Calculations on BaMg₂PbSb (Pmm2) with PW91 yield an average DOS within approximately ±0.4 eV of the Fermi level of 0.213 states/eV per atom.
With TPSS, we obtain for a sheet of Sn₂SSe₃ (Cm) (2 layers) (remark: doubtful) an ionization potential (IP) of 6.03 eV.
With SCAN, we obtain for Sr₄MoWCr₂O₁₂ (I4/mmm) (remark: not the ground state; doubtful) a cell volume per atom of 12.1 Å³ per atom.
With PBEsol, we obtain for Al₄AsSb₃ (Cm) (remark: doubtful) an average electron effective mass of 0.11 m₀.
Calculations on CsK₃SeS₅ (Cm) with PET-OMAD-S+D3(BJ) (machine-learned potential) yield a polycrystalline transverse sound velocity of 2.023 km/s and a Debye temperature (elastic) of 226.2 K.
Calculations on the TiAl(100) surface (P4/nmm) (7.0 Å film) with PBEsol yield a surface energy σ of 1.81 J/m^2.
With SevenNet-0 (machine-learned potential), we obtain for Sc₃Ga₂N₅ (C2/m) (remark: without LO-TO splitting) an ω_max(Γ) of 608 1/cm.
With PBE, we obtain for Bi substituting for Si (site 1 of 2) in SiO2 (P-1) (1 in 12) a mean dopant-site bond length (CN = 4) of 2.116 Å and a volume change per atom of 6.958 %.
Calculations on Pd₅Pt₃Se₈ (P1) with PET-OMat-S (machine-learned potential) yield a VRH shear modulus G of 26.27 GPa, a Young's modulus (Voigt–Reuss–Hill average) of 72.67 GPa, a maximum zone-centre vibrational frequency of the computational cell of 255.7 1/cm and a mixing enthalpy with respect to P42/m PdSe and P42/m PtSe of -1.689 meV atom⁻¹.
With r2SCAN, we obtain for the S_N defect (site 3 of 6) in HfZr₄TiN₆ (Cm) (1 in 18) an average DOS within approximately ±0.4 eV of the Fermi level of 0.304 states/eV per atom.
With PBE+D3(BJ), we obtain for a sheet of HfSSe (P3m1) (2 layers) a cleaving energy of 0.43 J/m^2.
With AM05, we obtain for MgCd₅O₆ (P3m1) (remark: doubtful: the gap is so narrow that the bands may be crossed or inverted) a calculated energy band gap of 0.06 eV.
Calculations on ε-Au₃In with PBEsol yield a unit cell dimension a of 4.703 Å, a lattice constant b of 5.903 Å, a lattice parameter c of 5.138 Å, a calculated density of 16.43 g/cm3, an average nearest-neighbor distance ⟨d_NN⟩ of 2.902 Å and a minimum interatomic distance of 2.898 Å. When it is measured, a = 4.746, b = 5.864, c = 5.168 Å (diffraction, on the paper's own axes).
With HSE06@PBE, we obtain for the t-HfO₂(100) surface (3.6 Å film) an electron affinity of 1.69 eV. Measurements on HfO2 (phase not stated) find an electron affinity of 2.7 eV.
With PET-MAD-S 1.6 (machine-learned potential), we obtain for Si2GeN4 (I-42d) a formation energy per atom of -0.86 eV per atom.
Calculations on the V_Cu⁰ defect in AgCuAl (Imm2) (27-atom cell) with r2SCAN yield an average DOS within approximately ±0.4 eV of the Fermi level of 0.231 states/eV per atom.
With PET-MAD-S 1.6 (machine-learned potential), we obtain for In₅GaP₃Sb₃ (Pm) a formation energy per atom of -0.25 eV per atom.
With rev-vdW-DF2, we obtain for a neutral Te vacancy (next to 3 W) in MoWTe4 (P-6m2) (24-atom cell) a calculated maximum bandgap in the neighbourhood of the Fermi energy of 0.256 eV and a calculated energy separation between the highest filled and lowest empty states of 0.256 eV.
Calculations on the Zr₂CO(110) surface (P4/mmm) (6.9 Å film) with PBEsol yield an average DOS within approximately ±0.2 eV of the Fermi level of 0.386 states/eV per atom.
Calculations on HfGeO₄ (Cmmm) with PBE yield a unit cell dimension a of 6.568 Å, a lattice constant b of 6.712 Å and a lattice parameter c of 3.081 Å.
With LDA, we obtain for the LiCrRu₂(110) surface (Fm3̄m) (8.2 Å film) (remark: doubtful) a work function φ of 3.97 eV.
With rev-vdW-DF2, we obtain for a sheet of SnGeBi4Te8 (C2/m) (1 layer) an electron affinity of 4.48 eV.
Calculations on Mg₂HgZn₃O₆ (C2) with MACE-MPA-0+D3(BJ) (machine-learned potential) yield a compression modulus of 116 GPa.
Calculations on La₂AlFeO₆ (P4/mmm) with PBE yield an average DOS within approximately ±0.4 eV of the Fermi level of 0.312 states/eV per atom, a spin polarisation near the Fermi level of -76.00 %, a highest spin moment of any atom of 1.370 Bohr magnetons and a mixing enthalpy with respect to Pm3̄m LaAlO₃ and Pm3̄m LaFeO₃ of 37.71 meV atom⁻¹.